aluminium nitride, sheet; PBEsol; calculated bandgap: 2.96 eV
NaMo3Se3 in P63/m, (0001) surface, 11.2 Å film; PW91 (remark: doubtful: it includes the strain energy of another functional's geometry); surface energy: 0.99 J m-2
ordered SrClBr₀.₅I₀.₅ in #160, (11-20) facet, film 7.2 angstroms in thickness; PBE+D3; valence band maximum below the vacuum level: 5.78 eV
LiAgReI₆ in #146; rev-vdW-DF2; lattice parameter a: 7.204 Å; c lattice constant: 19.54 Å; density: 6.025 g cm⁻³; average nearest-neighbor distance: 2.790 Å; avg. interlayer spacing: 6.514 Å
ordered W₀.₅Mo₀.₅, (001) film, slab thickness ca. 10 Å, Miller indices {211} referred to the underlying cubic lattice; r2SCAN; work function Φ: 4.25 eV
iron sesquioxide in #167; LDA; magnetic moment per atom: 0.41 μB/atom [experiment: saturation moment per atom 0.002 μB (α (hematite), in a saturating field, along perpendicular to [111], weak ferromagnetic moment of canted antiferromagnet)]
Hf₂ZrSe₃S₂Te, sheet; PBE; valence band maximum below the vacuum level: 5.17 eV
Pd3P2S8 in P-3m1, sheet, 3 layers; r2SCAN; calculated bandgap: 1.74 eV [experiment: Pd3P2S8 (P-3m1): optical gap 2.57 eV (nanostructure, 2 layers, UV-Vis absorption onset)]
orthorhombic tridymite (silicon dioxide) in #20, (1 1 0) facet, film 13.0 angstroms in thickness; PBEsol+D3(BJ) (remark: doubtful: it includes the strain energy of another functional's geometry); surface energy: 1.72 J m-2 [experiment: SiO2 (amorphous): mean surface energy 0.259 J/m² (296 K, surface enthalpy, dried precipitated silica gel, heat of solution calorimetry)]
V₂MnCo in #123; rev-vdW-DF2; density of states within about 0.2 eV of the Fermi energy: 0.892 states/eV per atom; avg. Fermi velocity vF: 2.551 10⁵ m/s; spin polarisation in the vicinity of the Fermi level: 38.00 %; largest on-site spin moment: 1.072 μB
lanthanum yttriate in #156, (11-20) facet, film 9.5 angstroms in thickness; HSE06@PBE; conduction band minimum below the vacuum level: 1.10 eV
zirconium oxide in #137, (1 0 0) facet, film 8.9 angstroms in thickness; PBE; valence band maximum below the vacuum level: 5.08 eV